| Crystal | Space group | Case | lab value | Theory | Remark | Theoretical minimum direct band gap [eV] |
|---|---|---|---|---|---|---|
| BaSrTi2O6 | P4/mmm | on the lattice of BaSrHf2O6 | BaSrTi2O6 (alloy, Pm-3m): smallest direct gap 3.96 eV (film, optical transmittance) | PBEsol | - | 1.707 |
| Be1 Cd1 S1 Se1 | P3m1, no. 156 | - | - | PBE0 | - | 2.760 |
| Ge3Si | Cm | - | - | HSE06@PBE | - | 1.012 |
| beta-PtI2 | - | applied [100]–[010] shear of +1.5% | - | PBE0@PBE | - | 2.419 |
| Sr2AgGaO4 | P4/mmm | +3% shear strain between [110] and [001] | - | HSE06@PBE | - | 3.249 |
| As1 Co1 O3 | R3c, no. 161 | - | - | RPBE | doubtful: the gap is so narrow that the bands may be crossed or inverted | 0.404 |
| Au1 Br1 | I41/amd, no. 141 | under 6 GPa | - | GW (G0W0 from PBE) | - | 1.452 |
| low cristobalite (SiO2) | - | uniaxial strain ∥ [110]: -2% | unstrained SiO2 (P42/mnm): optical gap 8.75 eV (single crystal, 290 K, optical absorption threshold) | HSE06@PBE | - | 7.367 |
| wurtzite ZnSe | P63mc | - | band gap 2.83 eV (wurtzite) | HSE06@PBE | - | 2.370 |
| F2 Ge1 | P212121, no. 19 | biaxially strained by -4.5% in the (100) plane, cell otherwise fixed | - | HSE06@PBE | - | 5.612 |
| ferroelectric CsH2PO4 | - | -1.6% equibiaxial strain in (001) | - | HSE06 | - | 7.329 |
| Si1 Sn1 | P63mc, no. 186 | initially P63mc, polymorph 2 | - | PBE | - | 0.361 |
| Ba3 Hf1 O9 Ti2 | P4/mmm, no. 123 | with the lattice vectors of Ba3HfZr2O9 | - | LAK | - | 2.261 |
| Ge1 Si1 | P3m1, no. 156 | - | - | GW (G0W0 from PBE) | - | 1.172 |
| Ba1 O6 Pb1 Ti2 | P4/mmm, no. 123 | - | - | HSE06 | - | 3.171 |
| O8 Si3 Zr1 | P3m1, no. 156 | - | - | HSE06 | - | 6.063 |